DFT results

We ran DFT-r2SCAN on Hg5Ca (space group F-43m) (remark: doubtful) and found that its total DOS at the Fermi energy is 0.541 states/eV per atom.
When VNaKF6 (space group F-43m) (ε_biax = +2% in the (001) plane) is calculated with DFT-PBEsol, the N(E) within ~0.2 eV of EF is 0.823 states/eV per atom, the spin polarization P close to the Fermi level is 100 %, the max. atomic spin moment ms is 0.946 Bohr magnetons, the E_strained − E_unstrained is 1.991 meV per atom and the average in-plane stress (tensile positive) is 1.405 GPa.
We ran TPSS on 1T-HfS2 (space group P-3m1) and found that its theoretical band-gap energy is 0.91 eV. As measured, it has a band gap of 2.01 eV (CdI2-type layered hexagonal, single crystal, 300 K, optical absorption).
We ran DFT-r2SCAN on FeRuSr2O6 (space group P4/mmm) and found that its net magnetization is 0.65 Bohr magnetons per atom.
When V2Ni (space group Fm-3m) (at 3 GPa) is calculated with PET-OMat-S (machine-learned potential), the cell volume per atom is 14.2 Å^3/atom.
When Sn2CuAu (space group P-3m1) is calculated with DFT-PBE (remark: without LO-TO splitting), the ω_max(Γ) is 190 cm⁻¹.
We ran DFT-PBEsol on AlGa2As3 (space group Imm2) (uniaxial strain ε = +1% along [010]) (remark: without LO-TO splitting) and found that its ω_max(Γ) is 353 cm⁻¹.
We ran PET-OMat-S+D3(BJ) (machine-learned potential) on AuSi2N3 (space group Cmc21) (ε_biax = +1.2% in the (100) plane) and found that its cell volume per atom is 11.3 Å^3/atom.
When SbAlPAs (space group R3m) is calculated with DFT-r2SCAN, the calculated density is 3.938 g cm⁻³, the mean nearest-neighbor separation is 2.503 angstrom, the length of lattice vector a is 3.921 angstrom, the lattice parameter c is 48.40 angstrom and the ⟨dNN⟩ (Sb site, 4-fold coordination) is 2.856 angstrom.
We ran DFT-HSE06 on β-Si3N4 (uniaxial strain ε = +3% along [0001]) and found that its theoretical band-gap energy is 5.10 eV. Experiment gives unstrained Si3N4 (amorphous) a band gap of 5.0 eV (stoichiometric).
When VTi2ZrSi4 (space group Pmmm) (pressure: 5 GPa) is calculated with DFT-PBEsol, the N(E) within ~0.2 eV of EF is 0.564 states/eV per atom.
We ran rev-vdW-DF2 on Zr4S2SeTe5 (space group Pm) and found that its calculated density is 5.646 g cm⁻³, its mean nearest-neighbor separation is 2.722 angstrom, its length of lattice vector a is 6.541 angstrom, its unit-cell edge length b is 3.795 angstrom, its lattice parameter c is 13.58 angstrom and its angle between the a and c axes of the conventional cell is 90.32 °.
When Hf2ZrTi2N5 (space group Imm2) is calculated with DFT-PBEsol, the length of lattice vector a is 3.110 angstrom, the unit-cell edge length b is 4.416 angstrom, the lattice parameter c is 15.56 angstrom, the calculated density is 9.540 g cm⁻³, the mean nearest-neighbor separation is 2.167 angstrom and the minimum first-shell distance around Hf is 2.186 angstrom.
When Cd5SeTe4 (space group I-4) is calculated with DFT-PBE, the directionally averaged hole effective mass (harmonic mean) is 0.140 m₀.
We ran DFT-PBE on SiGe7 (space group P-43m) (ε_biax = -1% in the (001) plane) (remark: doubtful: the gap is so narrow that the bands may be crossed or inverted) and found that its theoretical band-gap energy is 0.10 eV.
When antifluorite Li2Se is calculated with RPBE+D3 (remark: without LO-TO splitting), the ω_max(Γ) is 346 cm⁻¹.
When SiP2O7 (space group P63/m) (ε_biax = -1.5% in the (0001) plane) is calculated with DFT-PBEsol (remark: without LO-TO splitting), the ω_max(Γ) is 1263 cm⁻¹. When unstrained SiP2O7 (cubic, Pa-3) is measured, the highest zone-centre phonon is 1234 cm⁻¹ (polycrystal, Ag mode, Raman spectroscopy).
We ran DFT-HSE06 on AlInAsSb (space group R3m) and found that its theoretical min. direct gap is 0.765 eV.
We ran DFT-PBEsol on Mg3RuC4 (space group Immm) and found that its N(E) within ~0.2 eV of EF is 0.381 states/eV per atom.
We ran DFT-PBEsol on PdPt5Ge2Si (space group Amm2) (ε_biax = +2.4% in the (001) plane) and found that its length of lattice vector a is 3.646 angstrom, its unit-cell edge length b is 11.67 angstrom, its lattice parameter c is 6.373 angstrom, its calculated density is 15.37 g cm⁻³, its mean nearest-neighbor separation is 2.467 angstrom and its minimum first-shell distance around Pd is 2.458 angstrom.
We ran DFT-PBEsol on δ2-MoN and found that its cell volume per atom is 9.8 Å^3/atom. When MoN (P63mc) is measured, the volume is 10.01 Å³/atom (diffraction).
We ran BLYP on Ti4Pt3CoSi8 (space group Pm) and found that its N(E) within ~0.4 eV of EF is 0.624 states/eV per atom.
We ran DFT-PBE on HfZr3O8 (space group Amm2) and found that its conduction-band effective mass is 0.86 m₀.
We ran WC on InNi2Sb (space group Pmn21) (uniaxial strain ε = -1.5% along [010]) and found that its N(E) within ~0.2 eV of EF is 0.372 states/eV per atom.